Within PBEsol, ordered Hf0.25Ti0.75Si (Pmmm, orthorhombic) is found to have a cell volume per atom of 14.9 Å³/atom.
Within LDA, wurtzite indium arsenide (P63mc, hexagonal) (ε_biax = +1.2% in the (11-20) plane) (remark: without LO-TO splitting) is found to have a highest Γ-point phonon frequency of 213 1/cm. Measurements on InAs (P63mc) find a highest zone-centre phonon of 217.2 cm⁻¹ (nanostructure, 78 K, Raman scattering).
ordered Sc0.8Al0.2N (C2/m, monoclinic) (under biaxial strain of +2% in the (010) plane, other dimensions fixed) was studied in PBE, where its mean nearest-neighbor separation equals 2.214 Å, its shortest Sc–neighbor distance in the first coordination shell equals 2.227 Å and its maximum distance from Sc to its first-shell neighbors equals 2.351 Å.
Within r2SCAN, AuNaC2N2 (R-3, rhombohedral) (ε_biax = -0.5% in the (0001) plane) is found to have a lattice strain Δd/d_0 of the (0001) planes of 0.232 %.
Within PBE, a 2D form of ordered GaSe0.5S0.5 (biaxial strain ε_∥ = -0.5%) is found to have an E_strain of 0.503 meV atom⁻¹ and an average in-plane stress (tensile positive) of -0.475 N/m.
Within revPBE, Si2GeSn (P-4m2) (-1% biaxial strain in the (001) plane) (remark: without LO-TO splitting) is found to have a highest Γ-point phonon frequency of 370 1/cm.
PdHf2 (I4/mmm, tetragonal) (fixed Hf2Cu cell) was studied in r2SCAN, where its electronic density of states near the Fermi level (within about 0.2 eV) equals 0.659 states/eV per atom and its Fermi velocity averaged over the Fermi surface equals 4.390 10⁵ m/s.
Within r2SCAN, Ca2H3PO6 (P-62m, hexagonal) is found to have a static dielectric constant κ of 12.0.
Within LDA, beta-quartz silica (under biaxial strain of +3% in the (11-20) plane, other dimensions fixed) is found to have a theoretical lowest direct band-gap energy E_dir of 5.384 eV. When unstrained SiO2 (P42/mnm) is measured, the optical gap is 8.75 eV (single crystal, 290 K, optical absorption threshold).
Within PET-OMat-S (machine-learned potential), Fe2Ni (I4/mmm, tetragonal) is found to have a frequency of the lowest Γ-point optical mode (negative values denote imaginary frequencies) of 150.8 1/cm.
Within PBE+D3(BJ), ordered Ge0.5Si0.5O2 (Cmmm, orthorhombic) (-1% [001] uniaxial strain) is found to have a cell volume per atom of 8.7 Å³/atom.
ordered Ta0.5Nb0.5P (Pc, monoclinic) (under biaxial strain of +1.5% in the (001) plane, other dimensions fixed) was studied in PBEsol, where its mean nearest-neighbor separation equals 2.535 Å, its shortest Nb–neighbor distance in the first coordination shell equals 2.534 Å and its maximum distance from Nb to its first-shell neighbors equals 2.556 Å.
AuCu3-type In3Sc was studied in PBE, where its Poisson's ratio from the Hill-averaged bulk and shear moduli equals 0.326, its polycrystalline P-wave velocity equals 3.506 km/s, its shear sound speed (polycrystalline) equals 1.781 km/s and its Debye temperature from elastic constants equals 207.7 K.
SnHfS2Se2 (P3m1, trigonal) was studied in rVV10, where its bulk elastic modulus equals 36 GPa.
Within RPBE, ordered Cd0.5Zn0.5S (P3m1, trigonal) (ε_biax = +3% in the (10-10) plane) is found to have a theoretical band gap E_g of 1.24 eV.
Within LDA, ε-cobalt monosilicide (ε_biax = -0.5% in the (001) plane) is found to have a cell volume per atom of 10.2 Å³/atom.
Within HSE06@PBE, Zn2STe (P3m1) (-0.75% uniaxial strain along [1-100]) is found to have a theoretical band gap E_g of 1.04 eV. In experiments on unstrained ZnS0.5Te0.5 (alloy), the band gap is 2.36 eV.
Cu2ZnSnS4 (I-4) (-3% uniaxial strain along [001], other dimensions held) was studied in GLLB-SC, where its theoretical band gap E_g equals 1.19 eV.
Within r2SCAN, SnSi5Ge6 (C2, monoclinic) (ε_biax = +2% in the (010) plane) is found to have a theoretical lowest direct band-gap energy E_dir of 0.767 eV.
rock-salt ScN (Fm-3m) was studied in PBE, where its cell volume per atom equals 11.5 Å³/atom. In the lab, ScN (Fm-3m) shows a volume of 10.94 Å³/atom (diffraction).
cubic BaZrO3 (Pm-3m) (+1% biaxial strain in the (110) plane) was studied in PBEsol, where its density ρ equals 6.159 g cm⁻³, its mean nearest-neighbor separation equals 2.271 Å, its shortest Zr–neighbor distance in the first coordination shell equals 2.099 Å, its maximum distance from Zr to its first-shell neighbors equals 2.116 Å and its lattice strain Δd/d_0 of the (110) planes equals -0.677 %. Experimentally, unstrained BaZrO3 (cubic, Pm-3m) has a density of 6.26 g/cm³ (theoretical (X-ray) density).
Within PET-MAD-S 1.6+D3(BJ) (machine-learned potential), ordered InTe0.5Se0.25S0.25 (P3m1, trigonal) (P3m1 ordering, 25% unlike pairs) is found to have a cell volume per atom of 31.6 Å³/atom.
Within HSE06@PBE, SrPbZr2O6 (Pmm2) is found to have a theoretical lowest direct band-gap energy E_dir of 5.018 eV.
ReSSe (P63mc, hexagonal) was studied in rev-vdW-DF2, where its unit cell dimension a equals 3.156 Å, its unit cell dimension c equals 12.88 Å, its density ρ equals 8.887 g cm⁻³, its mean nearest-neighbor separation equals 2.443 Å, its shortest S–neighbor distance in the first coordination shell equals 2.372 Å and its maximum distance from S to its first-shell neighbors equals 2.372 Å.
ordered AlTe0.25Se0.5S0.25 (P3m1, trigonal) was studied in PBE+D3(BJ), where its density ρ equals 3.513 g cm⁻³, its mean nearest-neighbor separation equals 2.472 Å, its unit cell dimension a equals 3.771 Å, its unit cell dimension c equals 16.34 Å and its mean Al-site bond distance (CN = 4) equals 2.498 Å.
Within r2SCAN, Nb2LiO5 (Pnma, orthorhombic) (remark: doubtful: a missing or small moment may come from starting with too little spin, or none) is found to have an electronic density of states near the Fermi level (within about 0.4 eV) of 0.430 states/eV per atom.
SnCd3Ga2O8 (Cm, monoclinic) was studied in LDA (remark: doubtful: the gap is so narrow that the bands may be crossed or inverted), where its theoretical lowest direct band-gap energy E_dir equals 0.088 eV.
Mn3Ga (Pm-3n) was studied in PET-OMat-S (machine-learned potential), where its bulk elastic modulus equals 177 GPa.
A 2D form of niobium disulfide (NbS2) was studied in PBEsol, where its electronic density of states near the Fermi level (within about 0.2 eV) equals 0.839 states/eV per atom and its average in-plane Young's modulus of the sheet equals 93.53 N/m.
GaTlSSe (P4/mmm, tetragonal) was studied in PBE, where its theoretical band gap E_g equals 0.00 eV.
ordered Ba0.5Sr0.5TiO3 (Amm2, orthorhombic) (ε_biax = +2% in the (001) plane) was studied in HSE06, where its theoretical lowest direct band-gap energy E_dir equals 3.711 eV. Measurements on Ba0.5Sr0.5TiO3 (alloy, Pm-3m) find a smallest direct gap of 3.96 eV (film, optical transmittance).
gamma-titanium aluminide (ε_biax = -2.4% in the (100) plane) was studied in MEAM (force field), where its E_strain equals 14.08 meV atom⁻¹ and its mean in-plane stress σ_∥ (positive = tensile) equals -5.576 GPa.